1. Ti4BNS2 in P-3m1: DFT-PBEsol a-axis lattice constant 3.194 Å, unit cell dimension c 11.12 Å, theoretical density 4.742 g cm⁻³, mean NN distance 2.236 Å
2. Ge<sub>5</sub>Si<sub>7</sub> in Cm, #8, -1% biaxial strain in the (001) plane: DFT-PBEsol a-axis lattice constant 20.30 Å, length of lattice vector b 3.884 Å, unit cell dimension c 6.805 Å, theoretical density 3.696 g cm⁻³, mean NN distance 2.367 Å, d<sub>min</sub>(Ge–first shell) 2.385 Å
3. NbTa<sub>2</sub>Si<sub>6</sub> in C222, #21, at 5 GPa: DFT-PBE a-axis lattice constant 4.761 Å, length of lattice vector b 8.250 Å, unit cell dimension c 6.553 Å, theoretical density 8.042 g cm⁻³, mean NN distance 2.563 Å, d<sub>min</sub>(Ta–first shell) 2.598 Å
4. Mg2HgSeTe2 in I-4m2, +2.4% biaxial strain in the (001) plane: DFT-PBEsol a-axis lattice constant 4.613 Å, unit cell dimension c 17.69 Å, theoretical density 5.147 g cm⁻³, mean NN distance 2.708 Å, d<sub>min</sub>(Hg–first shell) 2.821 Å, longest Hg–neighbour distance in the first coordination sphere 2.821 Å
5. LiC in Immm, #71, -2.25% biaxial strain in the (100) plane: DFT-PBE a-axis lattice constant 3.654 Å, length of lattice vector b 4.720 Å, unit cell dimension c 5.246 Å, theoretical density 1.391 g cm⁻³, mean NN distance 1.700 Å, d<sub>min</sub>(Li–first shell) 2.144 Å; vs experimental value: LiC (Immm): a = 3.656, b = 4.834, c = 5.442 Å (single crystal, powder X-ray diffraction, on the paper's own axes); unstrained LiC (orthorhombic, Immm): density 1.3 g/cm³
6. Au<sub>2</sub>Fe<sub>2</sub>Sm<sub>5</sub>Ho<sub>3</sub> in F-43m, #216: DFT-PBE a-axis lattice constant 13.36 Å
7. AlIn<sub>4</sub>P<sub>5</sub> in Imm2, #44, at 8 GPa: DFT-PBE a-axis lattice constant 4.007 Å, length of lattice vector b 20.05 Å, unit cell dimension c 5.656 Å, theoretical density 4.685 g cm⁻³, mean NN distance 2.417 Å, d<sub>min</sub>(P–first shell) 2.313 Å
8. Fe<sub>2</sub>CeDySi<sub>2</sub> in P4mm, #99: DFT-PBEsol a-axis lattice constant 3.996 Å, unit cell dimension c 6.441 Å, theoretical density 7.597 g cm⁻³, mean NN distance 2.489 Å, d<sub>min</sub>(Si–first shell) 2.302 Å, longest Si–neighbour distance in the first coordination sphere 2.318 Å
9. CuPt-ordered InGaP2 in R3m, at 4.5 GPa: DFT-PBEsol a-axis lattice constant 3.924 Å, unit cell dimension c 19.36 Å, theoretical density 4.759 g cm⁻³, mean NN distance 2.361 Å, d<sub>min</sub>(P–first shell) 2.308 Å, longest P–neighbour distance in the first coordination sphere 2.495 Å
10. MgSn5O6 in P4mm, -0.75% biaxial strain in the (001) plane: r2SCAN+D3(BJ) a-axis lattice constant 3.791 Å, unit cell dimension c 14.33 Å, theoretical density 5.756 g cm⁻³, mean NN distance 2.146 Å, d<sub>min</sub>(Mg–first shell) 1.954 Å, longest Mg–neighbour distance in the first coordination sphere 1.954 Å
11. FeMn<sub>3</sub>La<sub>4</sub>Si<sub>4</sub> in Pmm2, #25: DFT-PBEsol a-axis lattice constant 4.034 Å, length of lattice vector b 8.026 Å, unit cell dimension c 7.296 Å, theoretical density 6.247 g cm⁻³, mean NN distance 2.575 Å, d<sub>min</sub>(La–first shell) 3.005 Å
12. Ti<sub>2</sub>HfBa<sub>3</sub>O<sub>9</sub> in Pmm2, #25: DFT (r2SCAN) a-axis lattice constant 4.061 Å, length of lattice vector b 12.07 Å, unit cell dimension c 4.132 Å, theoretical density 6.806 g cm⁻³, mean NN distance 2.124 Å, d<sub>min</sub>(Hf–first shell) 2.030 Å
13. TiZnCdSe<sub>4</sub> in I-4, #82, -3% biaxial strain in the (001) plane: DFT-PBEsol a-axis lattice constant 5.401 Å, unit cell dimension c 11.81 Å, theoretical density 5.223 g cm⁻³, mean NN distance 2.432 Å, d<sub>min</sub>(Se–first shell) 2.392 Å, longest Se–neighbour distance in the first coordination sphere 2.621 Å
14. MoTa<sub>3</sub>Hf<sub>2</sub>C<sub>6</sub> in Cm, #8: DFT-PBE a-axis lattice constant 13.92 Å, length of lattice vector b 3.193 Å, unit cell dimension c 6.373 Å, theoretical density 12.87 g cm⁻³, mean NN distance 2.229 Å, angle β between the conventional lattice vectors a and c 103.4 deg
15. VPtNi in Imm2: DFT-PBE a-axis lattice constant 2.688 Å, length of lattice vector b 3.658 Å, unit cell dimension c 8.021 Å, theoretical density 12.83 g cm⁻³, mean NN distance 2.606 Å, d<sub>min</sub>(Ni–first shell) 2.595 Å
16. WSSe in R3m, #160: PBE+D3(BJ) a-axis lattice constant 3.220 Å, unit cell dimension c 18.55 Å, theoretical density 8.820 g cm⁻³, mean NN distance 2.452 Å, d<sub>min</sub>(W–first shell) 2.412 Å, longest W–neighbour distance in the first coordination sphere 2.533 Å
17. AlIn<sub>2</sub>Te<sub>2</sub>S<sub>2</sub> in P3m1, #156, at 3 GPa: PBE+D3(BJ) a-axis lattice constant 4.129 Å, theoretical density 5.292 g cm⁻³, mean NN distance 2.587 Å, d<sub>min</sub>(Te–first shell) 2.700 Å, longest Te–neighbour distance in the first coordination sphere 2.960 Å, relative change in volume ΔV/V<sub>0</sub> -5.304 %
18. BiIn2SbTe6, sheet, -2% uniaxial strain along a shortest lattice vector: DFT-PBE a-axis lattice constant 4.250 Å, length of lattice vector b 7.525 Å, mean NN distance 2.984 Å, distance between the outermost atomic planes 7.391 Å, d<sub>min</sub>(Sb–first shell) 2.973 Å, longest Sb–neighbour distance in the first coordination sphere 3.258 Å
19. ZnCu<sub>5</sub> in P-3m1, #164, -1.2% biaxial strain in the (11-20) plane: DFT-PBEsol a-axis lattice constant 2.538 Å, unit cell dimension c 12.30 Å, theoretical density 9.164 g cm⁻³, mean NN distance 2.501 Å, d<sub>min</sub>(Zn–first shell) 2.538 Å, longest Zn–neighbour distance in the first coordination sphere 2.586 Å
20. W2MoSi6 in C2/m: DFT (r2SCAN) a-axis lattice constant 8.443 Å, length of lattice vector b 3.207 Å, unit cell dimension c 9.631 Å, theoretical density 8.706 g cm⁻³, mean NN distance 2.587 Å, angle β between the conventional lattice vectors a and c 112.3 deg
21. InGa5N6 in P3m1, +1.5% biaxial strain in the (0001) plane: DFT (r2SCAN) a-axis lattice constant 3.292 Å, unit cell dimension c 15.81 Å, theoretical density 6.123 g cm⁻³, mean NN distance 1.966 Å, d<sub>min</sub>(In–first shell) 2.084 Å, longest In–neighbour distance in the first coordination sphere 2.186 Å
22. Mn<sub>2</sub>K<sub>2</sub>O<sub>3</sub> in P2<sub>1</sub>/c, #14, -2.25% biaxial strain in the (100) plane: DFT-PBE a-axis lattice constant 6.146 Å, length of lattice vector b 6.308 Å, unit cell dimension c 6.403 Å, theoretical density 3.450 g cm⁻³, mean NN distance 2.213 Å, d<sub>min</sub>(O–first shell) 2.014 Å
23. Zr<sub>2</sub>SrBaO<sub>6</sub> in Amm2, #38: DFT-PBE a-axis lattice constant 8.406 Å, length of lattice vector b 5.946 Å, unit cell dimension c 5.957 Å, theoretical density 5.615 g cm⁻³, mean NN distance 2.238 Å
24. MgCd<sub>3</sub>Se<sub>3</sub>Te in P3m1, #156, +1% uniaxial strain along [11-20]: DFT-PBEsol a-axis lattice constant 4.359 Å, unit cell dimension c 14.20 Å, theoretical density 5.121 g cm⁻³, mean NN distance 2.637 Å, d<sub>min</sub>(Te–first shell) 2.734 Å, longest Te–neighbour distance in the first coordination sphere 2.806 Å